First-principles data

Q: What does r2SCAN+U give for IrNiO6PtRh (space group R3, rhombohedral)?
A: The bulk modulus is 236 GPa.

Task: estimate the r2SCAN+D4 result for AuI (space group Cmcm, orthorhombic).
Answer: bulk modulus 13 GPa
In experiments on AuI (P42/ncm), the bulk modulus is 18.1 GPa (295 K, synchrotron powder XRD in a diamond-anvil cell to 3.3 GPa).

Q: What does GGA-PBEsol give for ordered Hf0.5Ti0.5Pt2Zn (space group P4/mmm, tetragonal)?
A: The net moment is 0.00 μB per atom.

Task: estimate the r²SCAN result for B2O3 (space group Aea2).
Answer: electronic permittivity by r2SCAN 2.94

Task: estimate the r2SCAN+rVV10 result for ordered Ga0.2Al0.8P (space group Imm2, orthorhombic).
Answer: lattice thermal conductivity in its best direction at 300 K by the Boltzmann equation in r2SCAN 55.53 W/(m K)

Task: estimate the r²SCAN result for AlB2-type B2Y (spin-orbit: if heavy).
Answer: resistivity at 300 K of a square wire 8 nm wide in r2SCAN, with any correction for spin-orbit coupling 27.4 μΩ cm

Task: estimate the r²SCAN result for Li4CoH4 (space group I4/m).
Answer: energy of formation -0.30 eV per atom

Task: estimate the r2SCAN+rVV10 result for Bi3Pb (space group P-3m1, trigonal).
Answer: volume 34.7 Å³ per atom

Task: estimate the Boltzmann equation in r2SCAN+rVV10 result for Ge13S3Te10 (space group R3, rhombohedral) (temperature: 300).
Answer: mean lattice thermal conductivity at 300 K by the Boltzmann equation in r2SCAN 1.44 W/(m K), lattice thermal conductivity in its worst direction at 300 K by the Boltzmann equation in r2SCAN 0.86 W/(m K), ratio of the best direction's lattice thermal conductivity to the worst's at 300 K by the Boltzmann equation in r2SCAN 2.01 and mean width of the phonons, as a share of their frequency, at 300 K by the Boltzmann equation in r2SCAN 2.79 %

Task: estimate the r2SCAN+rVV10 result for the (11-20) surface of Zn2TeSe (space group R3m).
Answer: ionization potential 5.53 eV

Q: What does r2SCAN+rVV10 give for Rb7Se8Th2 (space group P-1, triclinic)?
A: The energy of formation is -1.59 eV per atom.

Q: What does r2SCAN+rVV10 give for GeTe (space group Cmc2_1, orthorhombic)?
A: The net moment is 0.00 μB per atom.

Task: estimate the r²SCAN result for BeTe (space group R3m, rhombohedral).
Answer: volume 22.6 Å³ per atom

Q: What does r2SCAN+rVV10 give for the (20-21) surface of MgZn2As2 (space group P-3m1)?
A: The surface energy is 0.71 J/m².

Q: What does DD-r2SCANH with spin-orbit coupling give for ordered WTe0.5Se0.5S (space group Cm, monoclinic)?
A: The computed band gap is 1.28 eV.

Q: What does r2SCAN's bands fitted to HSE06's (with spin-orbit coupling) give for K3SbSe3 (space group P213) (temperature: 600, bands: hse06, doping: 21)?
A: The band gap of the bands used, in HSE06 with spin-orbit coupling, negative for an overlap is 2.99 eV.

Task: estimate the r²SCAN result for a CaLa2S2Si2(10-17) slab (space group R-3m, rhombohedral).
Answer: surface energy 0.84 J/m²

Task: estimate the Boltzmann equation in PET-MAD, on a structure that the potential relaxed and DFT didn't result for ordered Zr0.5Ti0.5RuTe (space group P-4m2, tetragonal) (temperature: 300).
Answer: share of the lattice thermal conductivity that is tunnelling between modes at 300 K by the Boltzmann equation in a learned potential 1.00 %, share of the heat-carrying phonons' scattering that is by four-phonon collisions at 300 K by the Boltzmann equation in a learned potential 4.0 %, free path beyond which half of the heat is carried at 300 K by the Boltzmann equation in a learned potential 39.4 nm, lattice thermal conductivity along a at 300 K by the Boltzmann equation in a learned potential 11.89 W/(m K), lattice thermal conductivity along b at 300 K by the Boltzmann equation in a learned potential 11.89 W/(m K) and lattice thermal conductivity along c at 300 K by the Boltzmann equation in a learned potential 9.53 W/(m K)

Q: What does r2SCAN+U give for Bi2FeGaO6 (space group R3, rhombohedral)?
A: The largest longitudinal piezoelectric stress coefficient is 5.23 C/m², the largest longitudinal piezoelectric strain coefficient is 143.1 pC/N, the largest piezoelectric shear coefficient is 280.9 pC/N, the hydrostatic piezoelectric coefficient is 28.8 pC/N, the least principal strain coefficient in a field along the polar axis is 5.5 pC/N and the largest transverse coefficient e31,f of a clamped film is 7.89 C/m².

Q: What does Ziman's formula (on r2SCAN's electron-phonon coupling, with PBEsol's spin-orbit correction) give for Os5ScZr4 (space group R-3m, rhombohedral) (spin-orbit: if heavy)?
A: The rise of the phonon-limited resistivity with temperature at 300 K in r2SCAN, with any correction for spin-orbit coupling is 0.367 % per K.

Task: estimate the GGA-PBEsol result for MgN5Ti4 (space group I4/m, tetragonal).
Answer: volume 9.3 Å³ per atom

Q: What does r²SCAN give for Cu3AuH (space group Pm-3m)?
A: The net moment is 0.00 μB per atom.

Task: estimate the r²SCAN result for HgTaS2 (space group P63/mmc).
Answer: spin polarisation of the current, negative for the minority spin 0.00 %, lowest plasma frequency of any direction 0.85 eV, highest plasma frequency of any direction 3.78 eV, resistivity times mean free path 19.8 10⁻¹⁶ Ω m², resistivity times mean free path, along the best axis 13.5 10⁻¹⁶ Ω m² and resistivity times mean free path, along the worst axis 261.6 10⁻¹⁶ Ω m²

Q: What does HSE give for BF7S (space group Pnma, orthorhombic)?
A: The computed least direct gap is 7.61 eV.